crystal  space group  system  theory  result  experimental value
ScPb₂NbO₆  Amm2, orthorhombic  -  HSE06  calculated smallest direct gap 3.855 eV  ScPb2NbO6 (alloy, Pm-3m): band gap = 3.2 eV (optical absorption edge)
BaNi₂GeSi  I4mm, tetragonal  -  PBE  formation energy from the elements -0.48 eV/atom  -
ordered GaTe₀.₅Se₀.₅  P3m1, trigonal  under biaxial strain of -1.2% in the (0001) plane  PBE+D3(BJ)  calculated smallest direct gap 0.384 eV  GaTe0.5Se0.5 (alloy, monoclinic, C2/m): band gap = 1.8 eV (nanostructure, photoluminescence)
KMgScN₂  P4̄m2, tetragonal  -  AM05  electron effective mass 0.40 m_0  -